Crystal	Space group	System	Theory	Volume [Å³/atom]	expt.
Ti2Ga	P63/mmc	7.5 GPa	r2SCAN	15.1	Ti2Ga (P63/mmc) at ambient pressure: volume 16.15 Å³/atom (diffraction)
CsCl-type NbRu	-	-	r2SCAN	15.8	volume 16.14 Å³/atom (diffraction)
Cs2NaCoF6	Fm-3m	-	PET-OMat-S (machine-learned potential)	16.9	-
Ge2Ga2Te5	P-3m1	+2% (0001) biaxial strain	rev-vdW-DF2	27.5	-
TiSeS	P-3m1	uniaxial strain ∥ [11-20]: -0.8%	PBE+D3(BJ)	19.0	-
KYIn2As2	Pmm2	at 3 GPa	PBE	26.6	-
Ti4VCrC4	C2/m	-1.2% (001) biaxial strain	LDA	10.4	-
CeScSi-type GdTiGe	-	-3% (001) biaxial strain	PET-OMat-S (machine-learned potential)	20.8	unstrained GdTiGe (I4/mmm): volume 21.17 Å³/atom (diffraction)